Mn3Si (Pm-3n), no spin by r²SCAN -> bulk modulus 281 GPa
orthorhombic CuRh2O6 (Pnnm, orthorhombic), non-spin-polarized by r²SCAN -> shear modulus 85.4 GPa, Young's modulus 223 GPa
layered lithium iron(III) oxide by r2SCAN+U -> theoretical band gap 1.84 eV
Sr3Ta5O15 (P4/mmm), compare: mixture by GGA-PBE -> band gap in PBE 0.00 eV
Li2PbO2 (C2/c) by HSE -> theoretical band gap 3.16 eV
monoclinic LiNiVF7 (C2, monoclinic) by PBE+U -> volume 11.8 Å³/atom
monoclinic Cs3CoO3I (P21/m, monoclinic) by r2SCAN+U+rVV10 -> density 4.30 g/cm³, energy above competing phases 86 meV/atom
Q-phase sodium niobate by r²SCAN -> density 4.58 g/cm³, energy above competing phases -49 meV/atom, cohesive energy 5.95 eV/atom [expt.: NaNbO3 (orthorhombic, Pbcm): density = 4.55 g/cm³]
rhombohedral Cs2SnGeBr6 (R3m, rhombohedral) by r2SCAN+rVV10 -> density 4.29 g/cm³, cohesive energy 3.09 eV/atom
CaMn3Al4O12 (Im-3) by r2SCAN+U -> shear modulus 128 GPa, Young's modulus 321 GPa
tetragonal YMn2B2 (I4/mmm, tetragonal) by GGA-PBE -> volume 12.1 Å³/atom
Na5V2F9 (Cm) by r2SCAN+U -> formation energy -2.94 eV/atom
monoclinic Mn2O(PO4) (C2/c, monoclinic) by r2SCAN+rVV10 -> theoretical band gap 0.60 eV
Ba2PtH2 (I4/mmm) by HSE -> theoretical least direct gap 1.81 eV
hexagonal CsCdSb (P-6m2, hexagonal), element: Cs by PBEsol, harmonic -> lowest optical phonon at Γ (negative if imaginary) by PBEsol 48 cm⁻¹, highest phonon at Γ without the LO shift by PBEsol 161 cm⁻¹, lowest phonon among the waves that double the cell (negative if imaginary) by PBEsol 30 cm⁻¹, most imaginary phonon (negative, or 0 if there is none) by PBEsol 0 cm⁻¹, top of the phonon spectrum by PBEsol 170 cm⁻¹, mean phonon frequency by PBEsol 78 cm⁻¹
triclinic NSF (P1, triclinic) by r2SCAN+rVV10 -> density 2.10 g/cm³, energy above competing phases 276 meV/atom, cohesive energy 3.42 eV/atom [expt.: NSF (tetragonal, P-421c): density = 2.326 g/cm³ (293 K)]
rhombohedral Rb2Ba2V3F12 (R-3m, rhombohedral) by r2SCAN+U -> density 4.64 g/cm³, energy above competing phases 95 meV/atom
VTc (Pm-3m) by r²SCAN -> bulk modulus 273 GPa
tetragonal AgPS (I-4, tetragonal) by r2SCANh -> formation energy -0.16 eV/atom
rhombohedral ordered Hf0.5Zr0.5Al (R3m, rhombohedral) by r²SCAN -> volume 18.8 Å³/atom
trigonal Sc2MgC (P-3m1, trigonal) by r²SCAN -> magnetic moment 0.00 μB/atom
cubic Hg3Te2I2 (I213, cubic) by r2SCAN+D4 -> magnetic moment 0.00 μB/atom
hexagonal Ti3Sb (P63/mmc, hexagonal) by r²SCAN -> volume 17.7 Å³/atom [expt.: Ti3Sb (Pm-3n): volume = 17.76 Å³/atom (diffraction)]
tetragonal RbAgF4 (I4/mcm, tetragonal) by r²SCAN -> volume 18.2 Å³/atom